compound & symmetry & case & method & remark & computed band gap [eV] & experimental value \\
\hline
C$_{7}$H$_{4}$F$_{2}$Se & No. 11 & at 0.5 gigapascals & r2SCAN+D4 & - & 1.37 & - \\
ordered SnS$_{0.75}$Te$_{0.25}$ & No. 38 & using the Pb$_{4}$S$_{3}$Te cell parameters & DFT-r2SCAN & doubtful: the gap is so narrow that the bands may be crossed or inverted & 0.09 & - \\
InGa$_{4}$N$_{4}$Sb & No. 8 & - & DFT-HSE06 & - & 0.00 & - \\
SnGeSSe & P21/m & +2% biaxial strain in the (001) plane & B3LYP & - & 2.14 & - \\
In$_{2}$Ga$_{2}$Sn$_{3}$ & No. 2 & - & BEEF-vdW & - & 0.00 & - \\
Cs$_{3}$TaSe$_{4}$ & No. 121 & at 1.5 gigapascals & DFT-PBEsol & - & 2.14 & - \\
Pt$_{2}$CuZn & No. 65 & - & DFT-PBEsol & - & 0.00 & - \\
3R-TaSe$_{2}$ & - & - & rev-vdW-DF2 & - & 0.00 & band gap 0 eV (a metal, no gap) \\
TiTa2S2Se4 & P3m1 & - & HSE06+D3(BJ) & - & 0.00 & - \\
MnTe & P63/mmc & - & PBEsol+SOC & not the ground state & 0.00 & band gap 1.3 eV (roughly, an indirect gap, at liquid-helium temperature, on a bulk sample) \\
C$_{6}$H$_{3}$Cl$_{3}$ & No. 15 & -2.4% equibiaxial strain in (001) & evGW@r2SCAN & - & 6.95 & - \\
Ag$_{2}$TlNbO$_{4}$ & No. 121 & using the Na$_{2}$TlNbO$_{4}$ cell parameters & MS-PBEl & - & 2.17 & - \\
LiZn$_{2}$AlSe$_{4}$ & No. 82 & - & sX-LDA & - & 2.95 & - \\
ordered AlP$_{0.5}$Sb$_{0.5}$ & No. 122 & under uniaxial strain of -1.6% in the [100] direction & GLLB-SC & - & 2.09 & - \\
Mg2Be4Se3Te3 & P3m1 & on the lattice of Cd2Be4Se3Te3 & GW (G0W0 from HSE06) & - & 2.62 & - \\
MnPdP & No. 59 & moments aligned ↑↑↓↓ & DFT (LDA) & - & 0.00 & - \\
ScHfIrCo & No. 216 & - & DFT-HSE06 & - & 0.00 & - \\
PbSrBiSbO$_{6}$ & No. 216 & - & AM05 & - & 1.31 & - \\
MoCo3Si5 & P3m1 & - & DFT (LDA) & - & 0.00 & - \\
MoPt$_{3}$Cu$_{2}$ & No. 123 & - & DFT-PBEsol & - & 0.00 & - \\
SnSe$_{2}$ & No. 166 & - & sX-LDA & - & 0.65 & SnSe2 (1T layered hexagonal (trigonal), P-3m1): band gap 1.0 eV (optical absorption) \\
MoB & I41/amd & - & PBEsol+DMFT & - & 0.00 & band gap 0 eV (α, metallic, no gap) \\
Cu$_{3}$AuSn$_{6}$ & No. 166 & - & HSEsol & - & 0.00 & - \\
Ba$_{2}$MgS$_{3}$ & No. 164 & - & DFT-HSE06 & - & 2.95 & - \\
TaPt$_{3}$S$_{3}$Se$_{5}$ & No. 156 & - & DFT (LDA) & - & 0.00 & - \\
cubic Y2O3 & Ia-3 & - & DFT (LDA) & - & 4.01 & band gap 5.6 eV (approximate) \\
Hf$_{2}$TaSe$_{6}$ & No. 148 & - & HSE06+D3(BJ) & - & 0.00 & - \\
Sc$_{2}$TaN$_{3}$O & No. 71 & - & DFT-r2SCAN & - & 0.44 & - \\
BaLa4Y4 & I4/mmm & - & DFT-HSE06 & - & 0.00 & - \\
CoAl$_{2}$SO$_{8}$ & No. 65 & (001) in-plane biaxial strain of +1.6%, no out-of-plane cell relaxation & DFT-HSE06 & - & 1.72 & - \\
YSn$_{3}$ & No. 221 & using the USn$_{3}$ cell parameters & DFT-HSE06 & - & 0.00 & - \\
TiMnFe$_{2}$Ir$_{2}$Al$_{2}$ & No. 115 & - & rSCAN & - & 0.00 & - \\